MgZnAl8Hf2N12 (space group Cm, monoclinic) / PBE (remark: doubtful: it includes the strain energy of another functional's geometry) / energy relative to the composition-weighted average of MgAl4HfN6 and ZnAl4HfN6 in their Cm forms: 0.104 meV/atom
2H-TaS2, nanosheet, 4-layer stack / LDA / electron work function: 6.2 eV [lab value: TaS2 (P63/mmc): work function = 5.6 eV]
CrMnB8(100) surface (space group C2/m, monoclinic), 10.8 Å slab / MACE-MPA-0 (machine-learned potential) / surface energy per unit area: 3.6 J/m^2
Rh2O3(II)-type Al2O3(010) surface, 9.6 Å slab / HSE06 / calculated lowest direct bandgap: 4.200 eV [lab value: bulk Al2O3 (hR10, R-3c): band gap = 8.7 eV (ceramic, >99% purity)]